[r²SCAN] AlB2Sb3 (space group Cmc21), at 16 GPa: a-axis length = 3.642 Å, lattice parameter b = 20.20 Å, cell parameter along the c axis = 6.048 Å, crystal density = 6.180 g/cm^3, average nearest-neighbor distance = 2.245 Å, mean distance between the Sb site and its first-shell neighbors = 2.208 Å
[PBE+U] hexagonal NiGd₂As₂ (space group P6₃/mmc, No. 194): maximum local spin moment = 6.900 μ_B
[GGA-PBEsol] trigonal ScLaO₃ (space group P-3m1, No. 164): me* = 1.68 m_e
[PBE0@PBE] rhombohedral ordered Mg₀.₅Cd₀.₅Se (space group R3m, No. 160), +1% (10-10) biaxial strain, out-of-plane dimension fixed: theoretical energy band gap = 2.65 eV
[rev-vdW-DF2] trigonal Ge₂SbGaTe₅ (space group P3m1, No. 156), biaxially strained by -0.8% in the (0001) plane: volume per atom = 28.2 Å³/atom
[GGA-PBEsol] Hf2WMoN4 (space group C2/m): volume per atom = 10.7 Å³/atom
[r²SCAN] trigonal Ge₃S₄Se₂ (space group P-3m1, No. 164) (remark: doubtful: it includes the strain energy of another functional's geometry): enthalpy of formation = -0.19 eV/atom
[MACE-MPA-0 (machine-learned potential)] hexagonal GeMoCS (space group P-6m2, No. 187): enthalpy of formation = 0.30 eV/atom
[SevenNet-0 (machine-learned potential)] wurtzite InSb: volume per atom = 36.6 Å³/atom; vs lab value: InSb (F-43m): volume = 34.12 Å³/atom (diffraction)
[GGA-PBE] LaV2GeSi (space group Imma): maximum local spin moment = 0.000 μ_B
[PBEsol+D3(BJ)] cubic CdCl₂ (space group Fm-3m, No. 225): theoretical smallest valence-to-conduction band gap at the same k-point = 2.307 eV; vs lab value: CdCl2 (R-3m): band gap = 6.4 eV (single crystal, near-normal-incidence reflectance)
[GGA-PBE] ZrHf2TiS8 (space group C222), +3% uniaxial strain along [001], other dimensions held: average nearest-neighbor distance = 2.493 Å, distance from hafnium to the closest atom in its first coordination shell = 2.519 Å, distance from hafnium to the furthest atom in its first coordination sphere = 2.564 Å